First-principles data

compound, symmetry, system, experimental value, theory, computed band gap Eg [eV]
rhombohedral CaTaP2, R-3m, -, -, r²SCAN, 0.00
cubic MgInGa4S8, F-43m, "-3% strain along the [111] axis, no transverse cell relaxation", -, LAK, 0.00
rhombohedral ZnHgSn2O6, R3, -, -, r²SCAN, 1.04
MgZn2O3, P-4m2, -, "MgZn2O3 (alloy, P63mc): band gap 3.99 eV (film, optical transmission)", PBEsol, 1.17